First-principles data

- Al3GaSb4 (space group P-4m2, no. 115): DFT (LDA) CBM effective mass 0.14 m0
- AgZn2 (space group I4/mcm, no. 140): DFT-PBEsol lowest zone-center optical phonon frequency (negative if imaginary) -33.85 cm⁻¹
- AgBiS2 (space group R-3m, no. 166): DFT-PBEsol directional harmonic mean hole mass ⟨1/mh*⟩⁻¹ 0.253 m0, modulus of rigidity (Hill average) 20.77 GPa, aggregate Young's modulus Y (VRH) 57.13 GPa, elastic stiffness c11 117.2 GPa, elastic stiffness c12 63.97 GPa
- zinc blende CdTe (space group F-43m, no. 216), (001) in-plane biaxial strain of +1%: SCAN CBM effective mass 0.08 m0 [experiment: unstrained CdTe (F-43m): electron mass = 0.1 m_e (298 K)]
- CaMg2Sb2 (space group P-3m1, no. 164), at 3 GPa: DFT-PBEsol length of lattice vector a 4.559 angstrom, unit-cell edge length c 7.271 angstrom, crystal density 4.215 g/cm³, average nearest-neighbor distance 2.867 angstrom, shortest Sb–X distance (X in the first shell) 2.797 angstrom, longest center-to-vertex distance in the Sb coordination polyhedron 3.150 angstrom [experiment: CaMg2Sb2 (Al2CaSi2 type, P-3m1) at ambient pressure: density = 3.95 g/cm³ (direct density measurement); CaMg2Sb2 (CaAl2Si2 type, trigonal, P-3m1) at ambient pressure: a = 4.66, c = 7.58 Å (literature diffraction)]
- Ag2AlCu (space group I-4m2, no. 119): DFT-r2SCAN cell volume per atom 15.1 Å³/atom
- Cu3Au-type Cu3Pd: DFT-PBEsol bulk modulus K 176 GPa
- AgRh3 (space group P4/mmm, no. 123): DFT-PBEsol direction-averaged ρλ 6.093 10⁻¹⁶ Ω m², ρλ figure of merit for basal-plane transport 5.394 10⁻¹⁶ Ω m², ρλ along the c-axis 8.221 10⁻¹⁶ Ω m², Poisson's ratio (Voigt–Reuss–Hill average) 0.293, polycrystalline longitudinal sound velocity 5.520 km s⁻¹, polycrystalline shear wave velocity 2.989 km s⁻¹
- rock salt BaTe: DFT-PBEsol length of lattice vector a 6.943 angstrom, crystal density 5.258 g/cm³, average nearest-neighbor distance 3.471 angstrom [experiment: a = 7 Å (cF8), density = 5.13 g/cm³ (298 K)]
- O4TaY (space group I41/amd, no. 141): DFT-PBE elastic Debye temperature θD 341.7 K
- CsK3Cl4 (space group Pm-3m): GW (G₀W₀@PBE) calculated bandgap energy 7.38 eV
- C2TaZr (space group P-4m2, no. 115): DFT-PBEsol mean density of states in a window of roughly ±0.2 eV centred on EF 0.351 states/eV per atom, average vF 5.666 10⁵ m/s, isotropically averaged Drude plasma energy 4.590 eV, Drude ħω_p (ab-plane component) 4.638 eV, bare c-axis plasma frequency ωp,c 4.492 eV, direction-averaged ρλ 13.88 10⁻¹⁶ Ω m²
- calcite (CCaO3): PBE+D3 (remark: doubtful) CBM effective mass 2.23 m0
- GaRu (space group R-3m, no. 166): PET-OMAD-S (machine-learned potential) bulk modulus K 206 GPa
- hexagonal-diamond Ge (space group P63/mmc, no. 194): DFT-PBE calculated bandgap energy 0.00 eV
- hcp Cd (space group P63/mmc), +0.75% biaxial strain in the (10-10) plane: RPBE+D3 (remark: doubtful) mean density of states in a window of roughly ±0.2 eV centred on EF 0.304 states/eV per atom, strain energy per atom 0.182 meV/atom
- MgAl2O4 spinel (space group Fd-3m), -4.5% biaxial strain in the (001) plane: DFT (LDA) (remark: doubtful) directional harmonic mean hole mass ⟨1/mh*⟩⁻¹ 1.809 m0
- SiSn7 (space group P-43m, no. 215): revPBE (remark: doubtful: it includes the strain energy of another functional's geometry) ΔE_mix vs. Fd-3m Sn and Fd-3m Si 60.19 meV/atom
- antifluorite Mg2Si, -2.4% strain applied along the [111] axis: DFT-r2SCAN length of lattice vector a 6.295 angstrom, crystal density 2.043 g/cm³, average nearest-neighbor distance 2.685 angstrom, shortest Mg–X distance (X in the first shell) 2.685 angstrom, longest center-to-vertex distance in the Mg coordination polyhedron 2.740 angstrom, average transverse strain 0.417 % [experiment: unstrained Mg2Si (cubic, Fm-3m): density = 1.99 g/cm³ (298 K); unstrained Mg2Si (β, cubic, Fm-3m): a = 6.39 Å (precipitate phase in Al-Mg-Si alloys)]
- B6MoV2 (space group R-3m, no. 166): DFT-PBEsol polycrystalline shear wave velocity 6.034 km s⁻¹, elastic Debye temperature θD 991.8 K
- fcc Pd: DFT-r2SCAN mean density of states in a window of roughly ±0.2 eV centred on EF 2.044 states/eV per atom, average vF 2.924 10⁵ m/s, isotropically averaged Drude plasma energy 7.288 eV, direction-averaged ρλ 4.483 10⁻¹⁶ Ω m² [experiment: plasma energy = 6.5 eV (crystalline, Drude fit)]
- AlCu3 (space group P-6m2, no. 187): DFT-PBEsol mean density of states in a window of roughly ±0.2 eV centred on EF 0.214 states/eV per atom, average vF 8.515 10⁵ m/s, isotropically averaged Drude plasma energy 6.644 eV, Drude ħω_p (ab-plane component) 6.223 eV, bare c-axis plasma frequency ωp,c 7.416 eV, direction-averaged ρλ 10.68 10⁻¹⁶ Ω m²
- NaCl-type CaSe, (001) in-plane biaxial strain of -3%: TASK (remark: doubtful) CBM effective mass 0.38 m0
- rock-salt ZrN (space group Fm-3m), -0.75% biaxial strain in the (001) plane: WC mean density of states in a window of roughly ±0.2 eV centred on EF 0.319 states/eV per atom, average vF 10.58 10⁵ m/s, strain energy per atom 2.690 meV/atom, mean in-plane stress σ∥ (positive = tensile) -4.845 GPa